Simulation summary

We ran r²SCAN on tetragonal NdNi2Ge2 (space group I4/mmm, tetragonal) and found that its volume is 16.7 Å³ per atom.

When Ge3B7As3N7 (space group P3) is calculated with r²SCAN, the volume is 14.7 Å³ per atom.

When tetragonal CsNdIr4Si4 (space group P4/mmm, tetragonal) is calculated with r²SCAN, the volume is 20.8 Å³ per atom.

We ran r2SCAN+rVV10 on rhombohedral SrLaMgFeO6 (space group R3, rhombohedral) and found that its volume is 11.3 Å³ per atom.

We ran r²SCAN on triclinic Cs2Hg3C22 (space group P-1, triclinic) and found that its volume is 14.2 Å³ per atom.

When tetragonal Ti5PtZn2 (space group P-4m2, tetragonal) is calculated with r²SCAN, the volume is 15.6 Å³ per atom.

We ran r²SCAN on quadruple perovskite CeCu3Mn4O12 and found that its volume is 9.7 Å³ per atom.

When CoO2 (space group I41/amd) is calculated with r2SCAN+U, the volume is 10.2 Å³ per atom. When CoO2 (Cm) is measured, the volume is 10.12 Å³/atom (diffraction).

When rhombohedral Mg3Cd(O2)F6 (space group R-3, rhombohedral) is calculated with r2SCAN+rVV10, the volume is 10.6 Å³ per atom.

When YAsO4 (space group P21/c) is calculated with r²SCAN, the volume is 12.4 Å³ per atom. Measurements on YAsO4 (I41/amd) find a volume of 12.40 Å³/atom (diffraction).

When ZrRhIr2Au2 (space group C2/m) is calculated with r²SCAN, the volume is 16.1 Å³ per atom.

We ran HSE06 on Ag3In2(AsO4)3 (space group R-3c) and found that its volume is 15.3 Å³ per atom.